Calculated properties

## Sr₂ZnBi₂ in #36
PBEsol results
lowest q = 0 optical phonon frequency ν_opt (minus sign if imaginary): 43.20 1/cm

## rutile SnO₂ in #136, ε_biax = +1.5% in the (100) plane
r2SCAN results
lowest q = 0 optical phonon frequency ν_opt (minus sign if imaginary): 129.5 1/cm
mean phonon thermal conductivity κph at a temperature of 300 K: 41.53 W/(m K)
κL perpendicular to c at 300 K: 36.11 W/(m K)
κL along the c axis at 300 K: 52.38 W/(m K)
κl,avg (300 K, no isotope scattering): 43.66 W/(m K)
expt.: unstrained SnO2 (P42/mnm): thermal conductivity = 30.3 W/(m K) (ceramic, 311 K, 98% SnO2, bulk density 6.62 g/cm3), thermal conductivity = 98 W/(m K) (along c, 300 K); unstrained SnO2 (rutile, P42/mnm): thermal conductivity = 55 W/(m K) (in the basal plane)

## Rb2AgAuTe2 in P-6m2
r2SCAN results
lowest q = 0 optical phonon frequency ν_opt (minus sign if imaginary): 32.48 1/cm

## Li₃TaS₄ in #215
PBEsol results
lowest q = 0 optical phonon frequency ν_opt (minus sign if imaginary): 88.46 1/cm
mean electronic dielectric constant ε∞: 3.046
orientationally averaged refractive index in the long-wavelength limit: 1.745
linear birefringence (e-ray index minus o-ray index): 0.000